At the GFN1-xTB (tight binding) level, SnSi<sub>7</sub>C<sub>8</sub> (space group #6) (strained +1.5% in shear between [010] and [100]) shows a theoretical lowest direct bandgap of 2.308 eV.
At the PBE0@PBE level, stishovite (SiO<sub>2</sub>) (space group #136) shows a theoretical lowest direct bandgap of 8.258 eV. When it is measured, the optical gap is 8.75 eV (single crystal, 290 K, optical absorption threshold).